Calculated properties

[r²SCAN+U fit to orders, Monte Carlo] FeCrI2F2 [I4122], transition: Néel: Néel temperature by the fit to orders = 50 K
[r²SCAN+U fit to orders, Monte Carlo] Ba6FeO7 [No. 71], transition: Néel: Néel temperature by the fit to orders = 99 K
[r²SCAN fit to orders, Monte Carlo] LiMnAs [No. 129], transition: Néel: Néel temperature by the fit to orders = 409 K; vs experiment: Néel temperature = 373.8 K (by neutron diffraction, on a powder)
[r²SCAN+U fit to orders, Monte Carlo] Cs2MnV2O6Br2 [Cmm2]: Néel temperature by the fit to orders = 33 K
[r²SCAN+U fit to orders, Monte Carlo] BaCoWO6 [No. 149], transition: Néel: Néel temperature by the fit to orders = 6 K
[r²SCAN+U fit to orders, Monte Carlo] rhombohedral bismuth ferrite: Néel temperature by the fit to orders = 545 K; vs experiment: Néel temperature = 643 K (bulk form)
[r²SCAN+U fit to orders, Monte Carlo] 6H-strontium manganite, transition: Néel: Néel temperature by the fit to orders = 129 K; vs experiment: Néel temperature = 235 K (by magnetic susceptibility)
[r²SCAN fit to orders, Monte Carlo] AlV2S4 [No. 109], transition: Néel: Néel temperature by the fit to orders = 219 K
[r²SCAN+U fit to orders, Monte Carlo] K4ScCr2F12 [No. 43], transition: Néel: Néel temperature by the fit to orders = 58 K
[r²SCAN fit to orders, Monte Carlo] Na2RuTaO6 [No. 14], transition: Néel: Néel temperature by the fit to orders = 135 K
[r²SCAN+U fit to orders, Monte Carlo] Na2NiPdF6 [Pc], transition: Néel: Néel temperature by the fit to orders = 245 K
[r²SCAN+U fit to orders, Monte Carlo] CoICl [No. 9], transition: Néel: Néel temperature by the fit to orders = 64 K